Computed values

1. CoPtF6 (space group R-3), +1.6% biaxial strain in the (10-10) plane, other dimensions held: DFT-PBEsol net magnetic moment μ 0.38 μB per atom
2. NiCuIn (space group F-43m), on the lattice of NiAuIn: MS2 net magnetic moment μ 0.00 μB per atom
3. Co2GaGe (space group Fm-3m), +4.5% biaxial strain in the (001) plane: HSEsol net magnetic moment μ 0.46 μB per atom
4. tetragonal K2FeGeTe4 (space group I-42m), +1% strain along the [001] axis, no transverse cell relaxation: WC net magnetic moment μ 0.50 μB per atom
5. CsCl-type FeV, -1% isotropic strain within the (001) plane: DFT-PBEsol net magnetic moment μ 0.38 μB per atom [expt.: unstrained FeV (Pm-3m): saturation moment per atom 0.41 μB (saturation magnetisation)]
6. orthorhombic ordered CoAlSi0.5Ge0.5 (space group Imma): DFT-r2SCAN net magnetic moment μ 0.17 μB per atom
7. monoclinic iron nickel telluride FeNi2Te4 (space group C2/m), +3% (001) biaxial strain, out-of-plane dimension fixed: PBEsol+SOC net magnetic moment μ 0.27 μB per atom
8. tetragonal lanthanum nickel oxide La2NiO2 (space group I4/mmm): DFT-r2SCAN (remark: doubtful: the cell's symmetry or starting geometry may have kept it from a lower structure) net magnetic moment μ 0.21 μB per atom
9. rhombohedral NiCu intermetallic (space group R-3m): PBEsol+SOC net magnetic moment μ 0.19 μB per atom
10. orthorhombic Fe2BiSbO8 (space group Immm), under uniaxial strain of +0.8% in the [100] direction: DFT (LDA) net magnetic moment μ 0.00 μB per atom
11. CoNiAgIr (space group Pmm2), -1% uniaxial strain along [010]: DFT-PBEsol net magnetic moment μ 0.63 μB per atom
12. FePtNi10 (space group C2/m), -2.4% uniaxial strain along [010], other dimensions held: HISS net magnetic moment μ 1.04 μB per atom